Calculated properties

compound & symmetry & method & remark & result & experiment \\
\hline
spinel ZnCr2S4 & Fd-3m & vdW-DF3-opt2 & - & atomic volume 17.5 Å³/atom & volume 17.78 Å³/atom (diffraction) \\
pyrochlore Y2Ti2O7 & Fd-3m & PBE0 & the highest polar mode's & zone-center transverse-optic mode frequency ω$_{TO}$ 555 1/cm & - \\
KAg$_2$SbS$_4$ & I-42m & HSEsol & - & length of lattice vector a 6.744 Å; unit cell dimension c 8.723 Å & a = 6.886, c = 8.438 Å (crystal structure determination) \\
Ba2YCu4O8 & Cmmm & vdW-DF-cx & - & μ$_{spin}$(Cu) 0.00 Bohr magnetons & - \\
rhombohedral antimony triiodide & - & HSE06 & - & calculated band-gap energy 3.05 eV & band gap 2.3 eV \\
zinc blende ZnS & - & LDA & - & single-crystal elastic constant C33 117 GPa; single-crystal elastic constant C44 52.1 GPa; single-crystal elastic constant C66 52.1 GPa & C44 45.58 GPa (zincblende) \\
barium chromate & Pnma & vdW-DF-cx & - & ΔE$_f$ -2.54 eV/atom & formation enthalpy -1428 kJ/mol (298 K) \\
InPS$_4$ & I-4 & vdW-DF3-opt2 & - & atomic volume 23.9 Å³/atom & volume 23.87 Å³/atom (diffraction) \\